Crystal; Space group; Case; Functional; Remark; Result; lab value
TiPtGa; #194; -; r2SCAN; -; lowest zone-center optical phonon frequency (negative if imaginary) 88.02 1/cm; -
copper(II) oxide; #131; -; PBEsol; -; "mass density 6.191 g/cc; average nearest-neighbor distance ⟨d_NN⟩ 1.927 angstrom; cell length a 2.895 angstrom; cell parameter along the c axis 5.090 angstrom; average distance from the Cu site to its 4 nearest neighbors 1.927 angstrom"; CuO (tenorite, C2/c): density 6.4 g/cm³
Ga8P3As4Sb; #6; -; B3PW91; -; computed energy band gap 1.46 eV; -
stannite Cu2CdSnSe4; I-42m; -3.6% biaxial strain in the (100) plane, other dimensions held; PBEsol; -; computed energy band gap 0.00 eV; unstrained Cu2CdSnSe4 (tetragonal, I-42m): band gap 0.89 eV
CsRbH2I4; #97; -; HSE06; -; mean atomic volume 41.9 Å³ per atom; -
V2ZnN; #194; lattice parameters set to Ti2ZnN values; PBEsol; -; density of states N(E) averaged over approximately E_F ± 0.2 eV 0.674 states/eV per atom; -
wurtzite InP; P63mc; +1.5% uniaxial strain along [1-100], other dimensions held; HSE06; -; computed energy band gap 1.33 eV; InP (P63mc): band gap 1.42 eV (nanostructure, 300 K, photoluminescence)
MgAlB4; #191; SL with (m, n) = (1, 1); HISS; -; density of states N(E) averaged over approximately E_F ± 0.4 eV 0.077 states/eV per atom; -
YAlO2S; #99; -; MACE-MPA-0 (machine-learned potential); -; mean atomic volume 14.7 Å³ per atom; -
Y4Te3Se4; #12; -; LDA; doubtful: it includes the strain energy of another functional's geometry; ΔE_f -1.58 eV/atom; -
HfMo2N2; #71; lattice parameters set to HfTi2N2 values; PBEsol+DMFT; -; computed energy band gap 0.00 eV; -
PbSc2SnO6; #146; -; r2SCAN; -; "lowest zone-center optical phonon frequency (negative if imaginary) 83.07 1/cm; relative permittivity ε_r (electronic contribution, averaged over directions) 4.939; static refractive index n(0) averaged over directions 2.223; birefringence (n_e − n_o) -0.057"; -